Computed values

GGA-PBE run on NiAs-type niobium monosulfide finished: density = 6.479 g/cm³, mean NN distance = 2.547 Å, unit cell dimension a = 3.322 Å, lattice constant c = 6.703 Å, mean distance d_avg of the 6 nearest atoms from the S site = 2.547 Å; vs expt.: a = 3.32, c = 6.46 Å (NiAs type)
GFN1-xTB (tight binding) run on Pb5STe4 (I4/mmm), +1.5% biaxial strain in the (001) plane, other dimensions held finished: elastic strain energy = 10.16 meV per atom, avg. in-plane stress (+ = tension) = 3.699 GPa
HSE06@PBE run on Mg₃Cd₂Zn₃O₈ (P3m1, #156), ε_[1-100] = +3%, uniaxial finished: theoretical minimum direct band gap = 2.142 eV
vdW-DF-cx run on ZnS (zinc sulfide) (P6₃/mmc, #194) finished: mean atomic volume = 16 A^3/atom; vs expt.: ZnS (4-layer polytype, P63mc): volume 19.81 Å³/atom (diffraction)
GGA-PBEsol run on Ag₂Cu₂Al (R3m, #160), ε_[0001] = +1.2%, uniaxial finished: elastic strain energy = 0.720 meV per atom
GGA-PBE run on LiInOTe (Pmm2, #25) finished: longest O–neighbour distance in the first coordination sphere = 2.172 Å
PBE+D3 run on InSn (P63/mmc) finished: theoretical electronic band gap = 0.0 eV; vs expt.: InSn (phase not stated): band gap 0 eV (a metal, no gap)
GGA-PBEsol run on Ir4Ga3Si (Im-3m) finished: theoretical electronic band gap = 0.0 eV
PET-MAD-S 1.6+D3(BJ) (machine-learned potential) run on As₂Te₃ (arsenic telluride), freestanding sheet (remark: without LO-TO splitting) finished: top zone-centre optical mode = 211 cm⁻¹
r2SCAN+rVV10 run on Sn₃SiGe₄ (P3m1, #156), ε_[0001] = +1%, uniaxial finished: DOS within ~0.2 eV of EF = 0.168 states/eV per atom
PET-OMAD-S (machine-learned potential) run on NbP (niobium phosphide) (I4₁md, #109), ε = -3% along [110], all other strain components zero finished: elastic strain energy = 18.59 meV per atom, tension-positive uniaxial stress = -13.22 GPa
r²SCAN run on WTiV₂O₈ (Pm, #6) finished: mean atomic volume = 10 A^3/atom
GGA-PBE run on Pb₆SeTe₅ (C2/m, #12), under biaxial strain of +2.4% in the (100) plane finished: mean atomic volume = 35 A^3/atom
r²SCAN run on MoV₃O₈ (C2/m, #12), (001) in-plane biaxial strain of +1.5%, no out-of-plane cell relaxation finished: net magnetic moment μ = 0.4 μ_B/atom
MS2 run on InS (indium monosulfide), freestanding sheet finished: electron affinity χ = 4.3 eV
GGA-PBEsol run on InGa2AlO6 (R3) finished: hole conductivity effective mass (directional harmonic mean) = 1.647 m0
GGA-PBEsol run on Sc₂O₃ (scandium oxide) (R-3c, #167) finished: mean atomic volume = 12 A^3/atom; vs expt.: Sc2O3 (Ia-3): volume 11.92 Å³/atom (diffraction)
PBE0@PBE run on Tl₂Y₂S₃O (Pm, #6) finished: theoretical minimum direct band gap = 3.193 eV
GGA-PBE run on WMoN₂ (Pmm2, #25) finished: DOS within ~0.2 eV of EF = 0.536 states/eV per atom, GH = 135.9 GPa, aggregate Young's modulus Y (VRH) = 361.5 GPa
SCAN run on rock-salt niobium carbide (Fm-3m, #225) finished: mean atomic volume = 11 A^3/atom; vs expt.: volume 11.16 Å³/atom (diffraction)
PET-MAD-S 1.6 (machine-learned potential) run on GeSi₃O₈ (P2/m, #10), ε_[100] = +2%, uniaxial finished: mean atomic volume = 8 A^3/atom
PET-OMat-S (machine-learned potential) run on AgHgClBr (P3m1, #156) finished: stiffness matrix element C44 = 1.25 GPa, Poisson's ratio (Hill) = 0.465, longitudinal wave velocity of the polycrystalline aggregate = 1.990 km s⁻¹, S-wave velocity of the polycrystalline material = 0.512 km s⁻¹, θD^el = 54.29 K
r²SCAN run on L12 Pt₃In (Pm-3m, #221), under biaxial strain of +1.6% in the (111) plane finished: theoretical electronic band gap = 0.0 eV; vs expt.: unstrained Pt3In (Cu3Au type, Pm-3m): band gap 0 eV (a metal, no gap)
GGA-PBE run on Ti₂Mo₂C₃Si (P6₃/mmc, #194), under biaxial strain of -2.4% in the (0001) plane finished: unit cell dimension a = 3.001 Å, lattice constant c = 23.25 Å, density = 6.442 g/cm³, mean NN distance = 2.181 Å, minimum distance from Ti to its nearest neighbors = 2.064 Å, longest Ti–neighbour distance in the first coordination sphere = 2.064 Å
PBE+D3(BJ) run on cubic indium phosphide (F-43m, #216), (001) in-plane biaxial strain of +3%, no out-of-plane cell relaxation (remark: without LO-TO splitting) finished: top zone-centre optical mode = 274 cm⁻¹; vs expt.: unstrained InP (zinc blende, F-43m): highest zone-centre phonon 305 cm⁻¹ (single crystal, 300 K, Raman scattering)
PET-OMat-S (machine-learned potential) run on CdGeNSb (P3m1, #156) finished: GH = 21.35 GPa, aggregate Young's modulus Y (VRH) = 56.61 GPa, stiffness matrix element C11 = 99.89 GPa, stiffness matrix element C12 = 37.18 GPa, stiffness matrix element C13 = 26.36 GPa, stiffness matrix element C33 = 107.0 GPa
MACE-MPA-0 (machine-learned potential) run on Sr₂NbSnO₆ (P4/mmm, #123) (remark: without LO-TO splitting) finished: top zone-centre optical mode = 596 cm⁻¹
GGA-PBE run on Al₂PAs (R3m, #160), ε_[1-100] = -1.5%, uniaxial finished: theoretical minimum direct band gap = 2.174 eV
GGA-PBEsol run on Hf₄VC₅ (I4/mmm, #139) finished: density = 11.82 g/cm³, mean NN distance = 2.193 Å, unit cell dimension a = 3.210 Å, lattice constant c = 22.48 Å, mean distance d_avg of the 6 nearest atoms from the V site = 2.218 Å
GGA-PBEsol run on Sr₂TiRuO₆ (P4/mmm, #123), under biaxial strain of +0.8% in the (001) plane finished: mean atomic volume = 12 A^3/atom
GGA-PBE run on TaWN₂ (Imm2, #44), under biaxial strain of +0.5% in the (001) plane finished: DOS within ~0.2 eV of EF = 0.358 states/eV per atom, average electron speed at the Fermi level = 5.323 10⁵ m/s, elastic strain energy = 1.205 meV per atom, avg. in-plane stress (+ = tension) = 3.801 GPa
rev-vdW-DF2 run on HfCl₃ (hafnium trichloride) (R-3, #148) finished: formation enthalpy = -1.8 eV/atom; vs expt.: HfCl3 (phase not stated): formation enthalpy -195 kcal/mol (298 K)